Crystal, Symmetry, Case, Method, Remark, Result, expt.
ScSb (scandium antimonide), -, "thin film exposing the (001) face, ~12 Å thick", PBEsol, -, D(E) averaged from about 0.2 eV below to about 0.2 eV above E_F 0.174 states/eV per atom, -
Al6Se5S, -, sheet, SCAN, -, electron affinity (EA) 3.85 eV, -
orthorhombic ordered W0.5Mo0.5(010) slab, "Cmmm, No. 65", 9.0-Å-thick slab, PW91, doubtful, D(E) averaged from about 0.2 eV below to about 0.2 eV above E_F 0.914 states/eV per atom, -
tetragonal ZrGeO4(001) slab, "I4_1/a, No. 88", 7.9-Å-thick slab, PBE, -, electron affinity (EA) 3.53 eV, -
cubic InAs (indium arsenide), "Pa-3, No. 205", -, HSE06, -, theoretical band-gap energy 0.00 eV, InAs (phase not stated): band gap = 0.36 eV (typical value)
trigonal SnSi2 (tin silicide), "P3m1, No. 156", "(11-20)-oriented surface, H-capped slab of thickness 6.2 Å", HSE06@PBE, -, electron affinity (EA) 3.07 eV, -
iron pyrite (FeS2), -, -, PET-OMat-S (machine-learned potential), -, ΔH_f -0.52 eV per atom, "formation enthalpy = -178 kJ/mol (pyrite, 298 K)"
Cu3Au-type Ag3Au(111) slab, -, 4.8-Å-thick slab, PBE, -, average nearest-neighbour interatomic distance 2.931 angstrom; extent of the slab's atomic coordinates along the surface normal 2.482 angstrom; minimum interatomic distance 2.930 angstrom, -
tetragonal MgPbO2 (magnesium lead oxide), "P4/nmm, No. 129", "(100)-oriented surface, 6.4-Å-thick slab", PBE, -, ionization energy 5.51 eV, -
tetragonal AlSiGeTaO8, "I-4m2, No. 119", -, PBE, doubtful, harmonic mean of the directional hole effective masses 1.439 m_0, -
TaReSi4, C2/m, "(100) surface, 15.8 Å film", PBE, -, work function 5.07 eV, -
trigonal VS2 (vanadium sulfide), "P-3m1, No. 164", "two-dimensional crystal, thickness of 2 layers", LDA (VWN), -, D(E) averaged from about 0.2 eV below to about 0.2 eV above E_F 0.691 states/eV per atom, -
θ-Al2O3, "C2/m, No. 12", "aluminum-site gallium (6-fold site), site fraction 1/12", PBE+D3, doubtful: it includes the strain energy of another functional's geometry, substitution energy 2.95 eV, -
Ta2W2CN, P2/m, "neutral Ta interstitial, 24-atom cell", PBEsol, -, largest host-atom relaxation distance 1.746 angstrom, -
monoclinic TiAl4 intermetallic, "C2/m, No. 12", "(100)-oriented surface, 10.9-Å-thick slab", WC, doubtful: it includes the strain energy of another functional's geometry, surface energy per unit area 1.51 J/m², -
TiWO4, Pc, -, SCAN, -, theoretical band-gap energy 0.00 eV, -
Ga4Al2P3As3, P3m1, "Ge substituting for P (site 3 of 3), 1 in 9", r²SCAN, doubtful, net spin magnetic moment per cell 0.250 μB; maximum local spin moment 0.036 μB, -
LiF (lithium fluoride), -, "(001)-oriented surface, 5.9-Å-thick slab", HSE06+D3(BJ), -, ionization energy 9.30 eV, "LiF (Fm-3m): ionisation energy = 12.3 eV (approximate; called work function, vacuum level to valence band top)"
cubic YPtSb (yttrium platinum antimonide), "F-43m, No. 216", "(110)-oriented surface, 6.9-Å-thick slab", r²SCAN, -, average nearest-neighbour interatomic distance 2.763 angstrom; extent of the slab's atomic coordinates along the surface normal 4.941 angstrom; minimum interatomic distance 2.687 angstrom, -
CdZn5O6, R3, "neutral Zn vacancy (site 3 of 3), 24-atom cell, from the pure elements", MACE-MPA-0 (machine-learned potential), -, defect formation enthalpy ΔH_f 4.84 eV, -
Sb2Te3, R-3m, "sheet, 2 layers", r²SCAN, -, electron affinity (EA) 4.17 eV, -
trigonal Ni3PtGeSi, "P3m1, No. 156", "platinum-site palladium (10-fold site), Pd doping level: 16.7%", PBEsol, -, lattice parameter along the a axis 3.935 angstrom; unit cell dimension c 11.12 angstrom; mean distance between the dopant and its 10 nearest neighbours 2.538 angstrom; relative change in volume per atom -0.274 %, -
perovskite ScLaO3, -, -, r2SCAN+D3(BJ), -, V/N 13.2 Å3/atom, volume = 13.31 Å³/atom (diffraction)
orthorhombic SnSSe, "Pmn2_1, No. 31", -, HSE06, -, theoretical lowest direct bandgap 1.400 eV, -